PBE+rVV10L run on LaNbO4 (Pmn21) finished: computed electronic band gap = 2.89 eV [measured: LaNbO4 (monoclinic fergusonite, C2/c): band gap 4.35 eV (powder, UV-vis diffuse reflectance)]
PBEsol run on Cu7InO4 (C2/m, no. 12), under biaxial strain of -2% in the (100) plane finished: strain energy = 1.226 meV atom⁻¹, mean in-plane stress σ∥ (positive = tensile) = -0.670 GPa
PBE+D3(BJ) run on In3La (P4/mmm, no. 123), same cell size and shape as Li3La (remark: doubtful) finished: electronic DOS in a window of about ±0.2 eV centered on the Fermi energy = 0.681 states/eV per atom, mean carrier speed at the Fermi energy = 5.166 10⁵ m/s
PBEsol run on GeN2Zn (R3m, no. 160) finished: frequency of the lowest Γ-point optical mode (negative values denote imaginary frequencies) = 113.7 cm-1
GFN1-xTB (tight binding) run on Mo3NbS8 (Pmm2, no. 25), under biaxial strain of +1.2% in the (010) plane (remark: doubtful: it relaxed to a cell whose proportions differ from the given one's by over 8%) finished: computed electronic band gap = 0.00 eV
LDA run on Ac2SnZn (Fm-3m, no. 225), under biaxial strain of -0.5% in the (001) plane finished: V/N = 29.9 A^3/atom
PBE+U run on spinel AlFeNiO4 (Imma, no. 74) finished: formation energy = -2.16 eV per atom
MACE-MPA-0 (machine-learned potential) run on ZnInAlO4 (Imma) finished: bulk modulus B0 = 160 GPa
PBE run on bcc Au finished: electronic DOS in a window of about ±0.2 eV centered on the Fermi energy = 0.294 states/eV per atom, mean carrier speed at the Fermi energy = 13.67 10⁵ m/s
PBEsol run on GaAlP2 (P3m1) finished: frequency of the lowest Γ-point optical mode (negative values denote imaginary frequencies) = 68.04 cm-1
PBE run on AgAu2Sb (P-6m2, no. 187) finished: density = 12.76 g cm⁻³, average nearest-neighbor distance ⟨dNN⟩ = 2.936 angstrom, unit cell dimension a = 3.140 angstrom, length of lattice vector c = 9.505 angstrom, ⟨d⟩ from the Sb site to its 12 NNs = 3.119 angstrom
PET-OMat-S (machine-learned potential) run on NiSi (Pmmn, no. 59), uniaxial [010] strain of +2.4%, laterally clamped finished: frequency of the lowest Γ-point optical mode (negative values denote imaginary frequencies) = 173.9 cm-1